- CaLaRhCo [Amm2]: r²SCAN (remark: doubtful: it relaxed to a cell whose proportions differ from the given one's by over 8%) bulk modulus B_0 48 GPa
- gallium suboxide [P6_3mc]: MS-PBEl cell volume per atom 17 Å3/atom
- LaYCuZn [F-43m], on the lattice of LaYAgZn: PET-OMat-S (machine-learned potential) (remark: without LO-TO splitting) ω_max(Γ) 119 cm-1
- La2ScAg3 [P4/mmm]: PET-OMat-S (machine-learned potential) ΔH_f -0.2 eV per atom
- VNbWC3 [I4mm], +1.5% uniaxial strain along [100]: GGA-PBEsol lowest optical phonon frequency at Γ (imaginary shown as negative) 135.1 cm-1
- Na2YScS4 [P2/m]: HSE direction-averaged hole mass m_h (harmonic mean) 0.528 m_e, shear modulus (VRH average) 34.09 GPa, aggregate Young's modulus Y (VRH) 83.82 GPa, maximum phonon frequency at Γ (simulation cell) 314.7 cm-1, ν_H 0.229, longitudinal sound speed in the polycrystalline material 5.703 km s⁻¹
- Rh2Sn3Pb [Fmm2], at 3 GPa: r²SCAN (remark: without LO-TO splitting) ω_max(Γ) 225 cm-1
- Lu2Ag2Se3S [Cm], at 2 GPa: r²SCAN lowest optical phonon frequency at Γ (imaginary shown as negative) 38.40 cm-1, average ε_∞ 7.100, static refractive index n(0) averaged over directions 2.665
- NbTi5C3N3 [P4mm]: DFT-LDA ΔH_f -1.5 eV per atom
- La2AgCd3 [P-6m2], at 1.5 GPa: OFR2 calculated bandgap 0.0 eV
- ordered Ge0.25Si0.75 [Pmma], +2% uniaxial strain along [100], other dimensions held: TASK calculated smallest direct gap 0.863 eV
- lead dioxide [I4/m]: CHGNet 0.3.0 (machine-learned potential) (remark: without LO-TO splitting) ω_max(Γ) 558 cm-1 [expt.: PbO2 (P42/mnm): highest zone-centre phonon 653 cm⁻¹ (Raman)]
- ditungsten carbide [Pnnm]: r²SCAN+D3(BJ)+SOC D(E) averaged from about 0.2 eV below to about 0.2 eV above E_F 0.469 states/eV per atom
- GaAl3As3Sb [Cm], -0.5% biaxial strain in the (100) plane: GGA-PBEsol (remark: without LO-TO splitting) ω_max(Γ) 357 cm-1
- rock-salt quicklime [Fm-3m], -1.5% uniaxial strain along [110]: GGA-PBEsol lowest optical phonon frequency at Γ (imaginary shown as negative) 264.6 cm-1
- KGaBr3 [C2/m]: r²SCAN calculated density 3.278 g cm⁻³, average nearest-neighbor distance ⟨d_NN⟩ 2.590 Å, lattice parameter along the a axis 12.49 Å, unit-cell parameter b 7.477 Å, cell length c 8.217 Å, conventional unit-cell parameter β 113.0 °
- Sc3Ru2Au [P4/mmm]: GGA-PBEsol D(E) averaged from about 0.2 eV below to about 0.2 eV above E_F 0.417 states/eV per atom, shear modulus (VRH average) 61.76 GPa, aggregate Young's modulus Y (VRH) 162.1 GPa, single-crystal elastic constant C11 250.6 GPa, single-crystal elastic constant C12 92.36 GPa, single-crystal elastic constant C13 97.61 GPa
- VTiGe4 [C2/m]: HSE cell volume per atom 15 Å3/atom
- Sn3Ge2Si3 [P3m1]: OFR2 D(E) averaged from about 0.2 eV below to about 0.2 eV above E_F 0.161 states/eV per atom
- Cs2H2FCl3 [Fmm2], +2.4% uniaxial strain along [100]: GGA-PBEsol (remark: without LO-TO splitting) ω_max(Γ) 2609 cm-1
- Ti3Mo2Cu [P4/mmm]: HSE ΔH_f 0.0 eV per atom
- Ti2FeIr2PtAl2 [P-4m2]: PBEsol+SOC D(E) averaged from about 0.2 eV below to about 0.2 eV above E_F 0.427 states/eV per atom, largest local magnetic moment (spin contribution) 0.407 μ_B, largest orbital moment magnitude on any atom 0.003 μ_B
- Y3LuGaB3 [Cm]: SG4 cell volume per atom 18 Å3/atom
- Pb3SnS4 [R-3m]: evGW@r²SCAN calculated smallest direct gap 0.489 eV